optB88-vdW predicts that IrNbO₈Ru₂ (Imm2) (under 2.5 GPa pressure) has a calculated VBM–CBM gap of 0.00 eV.

HSEsol predicts that an ultrathin sheet of PtS₂ (in the unit cell of PtSe₂) has a calculated VBM–CBM gap of 2.04 eV.

rVV10 gives MgS₂Sn (P4/nmm) (under 2 GPa pressure) a calculated VBM–CBM gap of 0.54 eV.

PBE predicts that zinc-blende Si₀.₅Ge₀.₅ has a calculated VBM–CBM gap of 0.55 eV. In experiments on Si0.5Ge0.5 (alloy, amorphous), the optical gap is 1.45 eV (film, hydrogenated a-Si,Ge:H, about 50 at.% Ge, glow discharge, Tauc plot).

PBEsol predicts that MnO₆SnTi₂ (R3) (+2% biaxial strain in (0001), no Poisson relaxation) has a calculated VBM–CBM gap of 1.26 eV.

HSE06@PBE predicts that BiSbTe₃ (Cc) has a calculated VBM–CBM gap of 0.51 eV.

HSE06@PBE predicts that InLiSeTe (I2₁2₁2₁) (under biaxial strain of -0.75% in the (001) plane) has a calculated VBM–CBM gap of 2.06 eV.

HSEsol predicts that an ultrathin sheet of Cl₂NiO₂Sn (uniaxial Δa/a0 = +1.5% at fixed transverse dimensions, with a the shortest lattice vector) has a calculated VBM–CBM gap of 1.73 eV.

PBE0@PBE gives O₃PbSn₂ (P4/nmm) (-0.75% uniaxial strain parallel to [001]) a calculated VBM–CBM gap of 1.45 eV.

HSE06@PBE predicts that MgO₃Zn₂ (P3m1) (+1.5% biaxial strain in (0001), no Poisson relaxation) has a calculated VBM–CBM gap of 2.86 eV. In experiments on MgO3Zn2 (alloy, P63mc), the band gap is 3.99 eV (film, optical transmission).

LDA gives HfO₈Ti₂V (P2) (+2% uniaxial strain parallel to [010]) a calculated VBM–CBM gap of 0.00 eV.

PBEsol gives normal spinel Mg₂O₄Ti a calculated VBM–CBM gap of 4.42 eV.

HSE06 gives wurtzite GaSb (P6₃mc) (under 2 GPa pressure) a calculated VBM–CBM gap of 0.79 eV. In the lab, GaSb (P63mc) shows a band gap of 0.84 eV (nanostructure, monochromated valence EELS onset).

TASK predicts that AsBi₃Ca₂Mg₄ (P3m1) has a calculated VBM–CBM gap of 1.82 eV.

AM05 predicts that Al₃AsPSb (P3m1) has a calculated VBM–CBM gap of 0.50 eV.

PBE gives an ultrathin sheet of InSe (in-plane strain: +2.4%, biaxial) a calculated VBM–CBM gap of 1.06 eV.